Within DFT (PBEsol), HfZr2TiN4 [C2/m] is found to have an elastic Debye temperature of 640.2 K. orthorhombic Cu2LaSi2 [Fmmm, no. 69] was studied in HSE06 hybrid DFT, where its elastic Debye temperature equals 445.9 K. In the lab, Cu2LaSi2 (I4/mmm) shows a Debye temperature of 410 K (polycrystal, calorimetric, low-temperature specific heat by thermal relaxation). monoclinic Al2AuAg7Sb [Cm, no. 8] was studied in DFT (PBEsol), where its elastic Debye temperature equals 214.8 K. orthorhombic Zn2RhHf [Cmm2, no. 35] was studied in DFT (PBEsol), where its elastic Debye temperature equals 266.1 K. CaLa2Ni2 [Cmmm] was studied in DFT (PBEsol), where its elastic Debye temperature equals 180.9 K. Within DFT (PBEsol), rhombohedral AlCdSbSe [R3m, no. 160] is found to have an elastic Debye temperature of 231.4 K. tetragonal In2SbP [P-4m2, no. 115] was studied in MACE-MPA-0 (machine-learned potential), where its elastic Debye temperature equals 205.1 K. Within SevenNet-0 (machine-learned potential), Sr2HfZrO6 [P4/m] is found to have an elastic Debye temperature of 518.1 K. Within SevenNet-0 (machine-learned potential), monoclinic Ga2Cd3La2 [C2/m, no. 12] is found to have an elastic Debye temperature of 154.6 K. Within HSE06 hybrid DFT, cubic NiUSrBaO6 [F-43m, no. 216] is found to have an elastic Debye temperature of 384.7 K. YAgOSe [R-3m] was studied in DFT (PBEsol), where its elastic Debye temperature equals 316.0 K. Within DFT (PBEsol), monoclinic Ag6RbCsTe3S [Cm, no. 8] is found to have an elastic Debye temperature of 120.9 K. Within PET-OMAD-S+D3(BJ) (machine-learned potential), orthorhombic BiGaMg2N4 [Pmc2_1, no. 26] is found to have an elastic Debye temperature of 443.2 K. Within PET-OMat-S (machine-learned potential), TaNb5Se24I2 [Cccm] is found to have an elastic Debye temperature of 128.7 K. BaCaZn [I4mm] was studied in DFT (PBEsol), where its elastic Debye temperature equals 188.0 K. hexagonal Hf2N2Se [P6_3/mmc, no. 194] was studied in DFT (PBEsol), where its elastic Debye temperature equals 368.5 K. Within PET-MAD-S 1.6 (machine-learned potential), Y2Al3S6 [C2] is found to have an elastic Debye temperature of 344.9 K. Within PET-OMat-S (machine-learned potential), triclinic BiLa4Sb2Te [P-1, no. 2] is found to have an elastic Debye temperature of 200.1 K. Mn4GaAl [Cmmm] was studied in DFT (PBEsol), where its elastic Debye temperature equals 591.2 K. tetragonal Ru2MnMoTa2 [I4mm, no. 107] was studied in MACE-MPA-0 (machine-learned potential), where its elastic Debye temperature equals 302.2 K. orthorhombic Rh5RuMoTa [Amm2, no. 38] was studied in MACE-MPA-0 (machine-learned potential), where its elastic Debye temperature equals 449.7 K. monoclinic SnKH [P2_1/m, no. 11] was studied in DFT (PBEsol), where its elastic Debye temperature equals 189.8 K. Ti6C3N2 [C2/m] was studied in DFT (PBEsol), where its elastic Debye temperature equals 875.3 K. orthorhombic TiWO4 [Pmc2_1, no. 26] was studied in DFT (PBEsol), where its elastic Debye temperature equals 317.2 K.